BiNaF6 (Fm-3m, cubic) | GLLB-SC (remark: doubtful: the pseudopotential, basis or grid may have caused an error) | hole mass (harmonic mean over directions): 6.997 m_e
In3P2N (Cmc21, orthorhombic) | GGA-PBEsol | formation energy: -0.1 eV/atom
Ti2PbBaO6 (I4mm, tetragonal), +1% biaxial strain in the (110) plane | SevenNet-0 (machine-learned potential) | volume: 15 Å³/atom
AlGaIn4As6 (P3m1, trigonal) | GGA-PBEsol | volume: 26 Å³/atom
BiCsF4 (R-3m, rhombohedral) | mBJ | electron effective mass: 1.28 m_e
Pb2SSe (R-3m, rhombohedral) | HSE06@PBE | calculated smallest direct gap: 0.598 eV [observed: PbS0.5Se0.5 (alloy, Fm-3m): band gap = 0.33 eV (300 K)]
alpha-Ga2O3, -0.5% biaxial strain in the (11-20) plane | PET-OMat-S (machine-learned potential) | volume: 10 Å³/atom [observed: unstrained Ga2O3 (C2/m): volume = 10.44 Å³/atom (273 K, diffraction)]
VNBr (Cmmm), at 6 GPa | GGA-PBEsol | density of states within about 0.2 eV of the Fermi level: 0.468 states/eV per atom | spin polarisation near the Fermi level: 53.84 % | largest spin moment on one atom: 0.858 μB